Simulation summary

Mg3Cu2O4Cl2 (space group I4/mmm) (at 12 GPa) was studied in PET-OMAD-S (machine-learned potential), where its average volume per atom equals 11 Å³ per atom.
HfAlTaN3 (space group P3m1) was studied in DFT (LDA), where its average volume per atom equals 10 Å³ per atom.
Within EAM (force field), TiMo3 (space group R-3m) is found to have an average volume per atom of 16 Å³ per atom.
Within DFT-PBEsol, Fe3AlH (space group Pm-3m) is found to have an average volume per atom of 10 Å³ per atom.
Within MACE-MPA-0 (machine-learned potential), CdHgZn2Se4 (space group P3m1) (-1% biaxial strain in the (11-20) plane) is found to have an average volume per atom of 27 Å³ per atom.
Li2SiO3 (space group Cmc21) was studied in rigid-ion Morse (force field), where its average volume per atom equals 10 Å³ per atom. In experiments on it, the volume is 9.83 Å³/atom (298 K, diffraction).
Within DFT-PBEsol, Tl2Ga2SeTe3 (space group Fmm2) (+0.75% uniaxial strain along [100]) is found to have an average volume per atom of 29 Å³ per atom.
Ta2WMoP4 (space group Pmm2) (+0.5% uniaxial strain along [100]) was studied in DFT-PBEsol, where its average volume per atom equals 15 Å³ per atom.
Within DFT (LDA), manganese chloride (MnCl2) (space group C2/m) is found to have an average volume per atom of 21 Å³ per atom.
Within SCC-DFTB (tight binding), hexagonal diamond Si (space group P63/mmc) (+1.2% biaxial strain in the (0001) plane) is found to have an average volume per atom of 21 Å³ per atom. As measured, unstrained Si (Fd-3m) has a volume of 20.02 Å³/atom (diffraction).
Within PBE+D3(BJ), CsLaNF (space group R3m) (-3% uniaxial strain along [11-20]) is found to have an average volume per atom of 22 Å³ per atom.
Within SevenNet-l3i5+D3(BJ) (machine-learned potential), alpha-arsenic is found to have an average volume per atom of 21 Å³ per atom. In the lab, it shows a volume of 21.30 Å³/atom (4 K, diffraction).